Calculated properties

Calculations on GaF3 (R-3c) with BEEF-vdW, with its ensemble's spread yield an E_form of -2.67 eV per atom. Experimentally, GaF3 (R-3c) has a formation enthalpy of -1175 kJ/mol, or -3.045 eV/atom.
With MS2, we obtain for rock-salt TiC (Fm-3m) a stiffness matrix element C33 of 560 GPa, a stiffness matrix element C44 of 184 GPa and a stiffness matrix element C66 of 184 GPa. In the lab, TiC (Fm-3m) shows a C44 of 177 GPa (single crystal).
Calculations on LaCuOSe (P4/nmm) with revPBE+D3 yield a computed energy gap of 1.49 eV. When it is measured, the band gap is 2.8 eV (powder, diffuse reflectance absorption edge).
With rVV10, we obtain for pyrochlore yttrium dititanate an a-axis lattice constant of 10.193 angstrom. In the lab, it shows a = 10.09 Å (pyrochlore, X-ray diffraction).
Calculations on tetragonal CsPb2Br5 (I4/mcm) with vdW-DF3-opt2 yield a stiffness matrix element C33 of 20.9 GPa, a stiffness matrix element C44 of 11.2 GPa and a stiffness matrix element C66 of 18.0 GPa.
Calculations on copper zinc tin selenide (I-42m) with optB86b-vdW (remark: without LO-TO splitting) yield a highest-frequency Γ mode without LO–TO splitting of 218 cm⁻¹. Experimentally, Cu2ZnSnSe4 (I-4) has a highest zone-centre phonon of 236 cm⁻¹ (powder, Raman).
Calculations on Cs3Nb2AsSe11 (Cc) with r2SCAN0 yield a computed energy gap of 2.87 eV.
With PBE+D3, we obtain for perovskite potassium trifluorocobaltate(II) an atomic volume of 13.6 Å³/atom. Measurements on it find a volume of 13.49 Å³/atom (diffraction).
With MS2, we obtain for chalcopyrite manganese germanium diarsenide an E_form of -0.07 eV per atom.
Calculations on Na2Zn3(SeO3)4 (C2/c) with rev-vdW-DF2 yield a computed energy gap of 3.55 eV.
Calculations on fcc metallic rhodium with revPBE+D3 yield a longitudinal wave velocity vl of 6.45 km/s, a transverse sound velocity vt of 3.74 km/s and a ΘD of 517 K. When it is measured, the longitudinal speed of sound is 6194 m/s (fcc), the transverse speed of sound is 3470 m/s and the Debye temperature is 480 K (low-temperature value).
Calculations on antiferroelectric orthorhombic lead hafnium oxide with BLYP yield a shear modulus of a randomly oriented polycrystal of 65.2 GPa, a polycrystalline Young's modulus E of 162 GPa, an isotropic transverse contraction ratio of 0.241, a stiffness matrix element C11 of 154 GPa, a stiffness matrix element C12 of 53.8 GPa and a stiffness matrix element C13 of 49.8 GPa.
With PBE0, we obtain for magnesium gallium sulfide (C2/c) a computed energy gap of 3.91 eV.
With DFT (PBE), we obtain for cerous oxide (P-3m1) an atomic volume of 15.5 Å³/atom. In the lab, Ce2O3 (P321) shows a volume of 15.80 Å³/atom (diffraction).
Calculations on NdGaO3 (Pnma) with r2SCAN meta-GGA yield an E_form of -2.93 eV per atom.
With r2SCAN+D4, we obtain for Na2ZnGe2S6 (Cc) an atomic volume of 22.8 Å³/atom. When it is measured, the volume is 22.68 Å³/atom (293 K, diffraction).